BaMoF6, thin (11-20)-oriented layer, ≈11-Å-thick layer, indices in the ordered crystal's lattice basis
functional: r²SCAN
valence band maximum below the vacuum level: 5.54 eV

Ba2LaTaO6 (space group No. 148), Zr_La defect, 1-in-4 replacement
functional: r²SCAN
remark: doubtful
net magnetic moment of the simulation cell (spin only): 0.333 Bohr magnetons
maximum spin magnetic moment on a single atom: 0.062 Bohr magnetons

TiSiO4(1 0 0) (space group No. 113), 6.6 Å slab
functional: GW (G0W0@r2SCAN)
computed smallest direct gap: 5.117 eV

Ba8Bi5Se (space group No. 82), neutral v_Ba defect (9-fold site), 28-atom cell, μ_i = μ_i(pure element)
functional: LDA
remark: doubtful: it includes the strain energy of another functional's geometry
formation energy E_f: 3.43 eV

HfTi5Nb2N8 (space group No. 139)
functional: r2SCAN-L
DOS near E_F (about ±0.4 eV): 0.456 states/eV per atom

La2Ti2SiO9 (space group No. 12)
functional: r²SCAN
cell parameter a: 17.04 Å
lattice parameter b: 5.754 Å
unit cell dimension c: 7.644 Å
β angle of the conventional unit cell: 111.2 deg
lab value: a = 17.029, b = 5.742, c = 7.631 Å (diffraction structure determination, on the paper's own axes)

Zr3Ir2PdAl3, thin (10-10)-oriented layer, ~12 Å thick, indexed on the ordered crystal's axes, outermost Zr replaced by Ti
functional: optPBE-vdW
vacuum work function: 4.40 eV

ordered Ta0.75Nb0.25W2 (space group No. 156), neutral v_W defect (site 2 of 8), calculated in a cell of 36 atoms
functional: GAM
DOS near E_F (about ±0.4 eV): 0.667 states/eV per atom